ordered Na₀.₅Li₀.₅NbO₃ (R3, no. 146) by GW (G0W0@PBE) -> computed bandgap energy 4.6 eV
K₂WCl₆ (Fm3̄m, no. 225) by r2SCAN+SOC -> electronic DOS g(E_F) 1.101 states/eV per atom
Nb3VC3Si (P3m1), -1% uniaxial strain along [1-100] by DFT-r2SCAN -> mean transverse strain ε_trans 0.331 %
Nb₄CAs₃ (Pmmm, no. 47) by LAK -> density of electronic states g(E) within roughly 0.2 eV on either side of the Fermi level 0.704 states/eV per atom
fluorite-type SnO₂ by rigid-ion Morse (force field) -> G_VRH 99.45 GPa, Hill-averaged Young's modulus 261.1 GPa, elastic stiffness constant C11 616.2 GPa, elastic stiffness constant C12 40.71 GPa, elastic stiffness constant C44 39.39 GPa, isotropic Poisson ratio (VRH) 0.313; vs experiment: SnO2 (P42/mnm): Young's modulus = 263 GPa (298 K), Poisson's ratio = 0.29 (single crystal, Voigt-Reuss-Hill average of ultrasonic elastic constants); SnO2 (cassiterite (rutile structure), P42/mnm): shear modulus = 101.8 GPa (298 K, isotropic average)
AlB₃N₂P₂ (P3m1, no. 156) by GFN1-xTB (tight binding) -> volume 10 Å³ per atom
KLaSn₂O₆ (P4/mmm, no. 123) by SevenNet-l3i5 (machine-learned potential) -> bulk modulus 147 GPa
TiMo2NbS8 (P3m1) by DFT (LDA) (remark: doubtful: it includes the strain energy of another functional's geometry) -> enthalpy of formation -1.2 eV atom⁻¹
Sr₃TiCr₂O₉ (P3̄m1, no. 164) by PBE+U -> net magnetic moment μ 0.1 Bohr magnetons per atom
α-quartz SiO₂ (P3₁21, no. 152), under biaxial strain of -0.5% in the (0001) plane by DFT-PBE -> volume 13 Å³ per atom; vs experiment: unstrained SiO2 (P3221): volume = 13.03 Å³/atom (diffraction)
Be (P6₃/mmc, no. 194) by rev-vdW-DF2 -> bulk modulus 121 GPa; vs experiment: bulk modulus = 112 GPa (polycrystal, 298 K)
wurtzite GaAs by DFT-PBEsol -> aggregate compressional wave velocity V_P 4.804 km s⁻¹, v_t (polycrystal) 2.787 km s⁻¹, Debye temperature (elastic) 322.7 K; vs experiment: GaAs (F-43m): longitudinal speed of sound = 5.2 km/s (293 K), transverse speed of sound = 3.35 km/s (300 K); GaAs (zincblende, F-43m): Debye temperature = 355 K
ordered Mg₀.₂₅Hg₀.₂₅Zn₀.₅S (P3m1, no. 156), ordered, space group P3m1, 20% unlike pairs by DFT-PBE -> computed bandgap energy 0.9 eV
SnZnTe₂ (Cm, no. 8) by DFT-PBE -> softest optical mode frequency at q = 0 (negative if unstable) 59.14 cm-1
B1 InN, geometry optimized from Pmmn by DFT-PBEsol -> density of electronic states g(E) within roughly 0.4 eV on either side of the Fermi level 0.047 states/eV per atom
VMo₇N₈ (P3m1, no. 156) by DFT-r2SCAN -> density of electronic states g(E) within roughly 0.4 eV on either side of the Fermi level 0.417 states/eV per atom
GeBi₃SbTe₇ (P3m1, no. 156), +1.2% uniaxial strain parallel to [112̄0] by rev-vdW-DF2 (remark: doubtful: the gap is so narrow that the bands may be inverted) -> m_h* (harmonic average over directions) 0.070 m₀
Y₂Re₂AlSb (Amm2, no. 38) by DFT-PBE -> density of electronic states g(E) within roughly 0.2 eV on either side of the Fermi level 0.701 states/eV per atom
CdZn3S3Se (R3m), +3% biaxial strain in the (0001) plane by HSE06@PBE -> computed bandgap energy 2.2 eV
Ag₂PbBiI (P3m1, no. 156) by rev-vdW-DF2 (remark: without LO-TO splitting) -> ω_max(Γ) 128 cm-1
Re₃Mn₃Pt₂ (P6̄m2, no. 187) by revTPSS (remark: doubtful) -> density of electronic states g(E) within roughly 0.2 eV on either side of the Fermi level 0.420 states/eV per atom
fluorite TiO₂ by DFT-PBE -> enthalpy of formation -2.7 eV atom⁻¹; vs experiment: TiO2 (phase not stated): formation enthalpy = -944.7 kJ/mol (298 K)
HfNbCN (P4/mmm, no. 123), under biaxial strain of +0.5% in the (001) plane by DFT-PBEsol -> unit-cell parameter a 3.167 Å, lattice constant c 4.502 Å, crystallographic density D_x 10.94 g/cc, mean nearest-neighbour distance 2.240 Å, distance from nitrogen to the closest atom in its first coordination shell 2.240 Å, maximum distance from N to its first-shell neighbors 2.251 Å
ordered Cd₀.₂₅Zn₀.₇₅S₀.₂₅Te₀.₇₅ (Pm, no. 6) by DFT-PBE -> enthalpy of formation -0.5 eV atom⁻¹
ordered CuIn₀.₅Ga₀.₅O₂ (P3̄m1, no. 164), -1.2% uniaxial strain parallel to [11̄00] by MACE-MPA-0 (machine-learned potential) -> softest optical mode frequency at q = 0 (negative if unstable) 44.18 cm-1
CrPAs (C2/m) by DFT-r2SCAN -> density of electronic states g(E) within roughly 0.2 eV on either side of the Fermi level 0.204 states/eV per atom
Al₂O₃ (Pna2₁, no. 33) by r2SCAN+D3(BJ)-ATM -> computed bandgap energy 6.1 eV; vs experiment: Al2O3 (hR10, R-3c): band gap = 8.7 eV (ceramic, >99% purity)
ZrTaCSi (R3m) by DFT-PBE -> enthalpy of formation -0.6 eV atom⁻¹
Mg4MnO5 (R-3m), -0.8% uniaxial strain along [0001] by PBEsol+U -> computed bandgap energy 2.5 eV
AgCu₂Sn (Pmn2₁, no. 31) by LAK -> density of electronic states g(E) within roughly 0.2 eV on either side of the Fermi level 0.267 states/eV per atom
ordered CdS₀.₅Se₀.₅ (P3m1, no. 156), under biaxial strain of -1% in the (0001) plane by DFT-PBEsol -> volume 26 Å³ per atom
PtSb (P6₃/mmc, no. 194), constrained to the PtBi lattice by DFT-PBE -> bulk modulus 73 GPa